Simulation summary

When In6AsSb5 in Pmm2 is calculated with DFT-PBEsol, the enthalpy of formation is -0.1 eV per atom.
Experimentally, CoSc2 (I4/mcm) has a formation enthalpy of -80.2 kJ/mol (give or take 0.02, by direct synthesis calorimetry). We ran DFT-PBEsol on CoSc₂ in No. 140 and found that its enthalpy of formation is -0.3 eV per atom.
We ran rev-vdW-DF2 on Zr₂SSeTe₂ in No. 156 and found that its enthalpy of formation is -1.3 eV per atom.
We ran DFT-HSE06 on Ag₅NaPo₂F₂ in No. 139 (remark: doubtful: it includes the strain energy of another functional's geometry) and found that its enthalpy of formation is -0.6 eV per atom.
When Cd₂SrRb₂S₄ in No. 12 is calculated with DFT (LDA) (remark: doubtful: it includes the strain energy of another functional's geometry), the enthalpy of formation is -1.2 eV per atom.
Experimentally, BeO (wurtzite, P63mc) has a formation enthalpy of -609.6 kJ/mol (298 K). We ran PBEsol+D3(BJ) on β-beryllium oxide (remark: doubtful: it includes the strain energy of another functional's geometry) and found that its enthalpy of formation is -2.8 eV per atom.
When PbCaNa₂Br₆ in No. 146 is calculated with SCAN (remark: doubtful: it includes the strain energy of another functional's geometry), the enthalpy of formation is -1.8 eV per atom.
We ran WC on ZnHg₃STe₃ in No. 160 (remark: doubtful: it includes the strain energy of another functional's geometry) and found that its enthalpy of formation is -0.2 eV per atom.
When Al₇As₃Sb₄ in No. 160 is calculated with DFT (LDA) (remark: doubtful: it includes the strain energy of another functional's geometry), the enthalpy of formation is -0.2 eV per atom.
We ran PBEsol+D3 on aluminum monoxide in No. 139 and found that its enthalpy of formation is -2.4 eV per atom.
We ran DFT (LDA) on In₄NAs₂P in No. 160 and found that its enthalpy of formation is -0.1 eV per atom.
When LaAg₂Si₂ in No. 123 is calculated with DFT-r2SCAN, the enthalpy of formation is -0.4 eV per atom.